At the PET-MAD-S 1.6+D3(BJ) (machine-learned potential) level, Sb2SSe2 (C2/m) shows a volume per atom of 26.0 Å³ per atom.
At the r²SCAN level, LiSrZnF6 (P312) (+0.75% biaxial strain in the (0001) plane) shows a volume per atom of 13.4 Å³ per atom.
According to r²SCAN, Sr4GeS5 (I4) (at 2 GPa) has a volume per atom of 25.6 Å³ per atom.
At the optB88-vdW level, Rb2NaRhBr6 (P-3m1) shows a volume per atom of 32.1 Å³ per atom.
According to r²SCAN, BaCrNiAs2 (I-4m2) (remark: doubtful) has a volume per atom of 21.1 Å³ per atom.
According to HSE06, TaPd2Al (Cmmm) has a volume per atom of 15.0 Å³ per atom.
According to MACE-MPA-0 (machine-learned potential), Ag2ZnPbTe4 (I-42m) (at 3 GPa) has a volume per atom of 31.6 Å³ per atom.
According to r²SCAN, Rh2CuSi (Fm-3m) has a volume per atom of 12.4 Å³ per atom.
At the HSE06 level, Pt4GeSi (P4/mmm) shows a volume per atom of 15.9 Å³ per atom.
At the PBEsol level, Sn3Si2 (Imm2) (-0.5% uniaxial strain along [010]) shows a volume per atom of 28.2 Å³ per atom.
According to r²SCAN, ZnInGa3 (Cm) has a volume per atom of 19.4 Å³ per atom.
At the HSE06+D3(BJ) level, TaNbPt2S6Se2 (Cm) (-4.5% biaxial strain in the (001) plane) shows a volume per atom of 17.0 Å³ per atom.
At the MS1 level, chalcopyrite CuGaTe2 (I-42d) shows a volume per atom of 27.1 Å³ per atom.
In the lab, unstrained InAs (F-43m) shows a volume of 27.79 Å³/atom (diffraction). At the HSE06 level, rock-salt InAs (-1% biaxial strain in the (001) plane) shows a volume per atom of 22.5 Å³ per atom.
According to MS2, CsAlSeS (Ama2) (+1% uniaxial strain along [001]) has a volume per atom of 36.6 Å³ per atom.
According to r²SCAN, MgZn3Se3Te (Pmm2) has a volume per atom of 25.0 Å³ per atom.
At the HSE06 level, Ba2SeH2 (P-3m1) (at 2 GPa) shows a volume per atom of 25.8 Å³ per atom.
At the HSE06 level, HfPtNiZn (F-43m) (+1% biaxial strain in the (111) plane) shows a volume per atom of 15.4 Å³ per atom.
At the PBEsol level, hR24-WB3 shows a volume per atom of 9.1 Å³ per atom.
At the TM level, Ag2HgSnSTe3 (Cm) shows a volume per atom of 29.7 Å³ per atom.
At the PET-OMAD-S (machine-learned potential) level, InGa3Al2N6 (Cm) shows a volume per atom of 11.7 Å³ per atom.
According to r²SCAN, SrTiIrIn (F-43m) has a volume per atom of 19.7 Å³ per atom.
According to BLYP, Sr2AuP (Fm-3m) has a volume per atom of 28.2 Å³ per atom.
Experimentally, InSb (F-43m) has a volume of 33.98 Å³/atom (diffraction). According to HSE12, wurtzite InSb has a volume per atom of 34.7 Å³ per atom.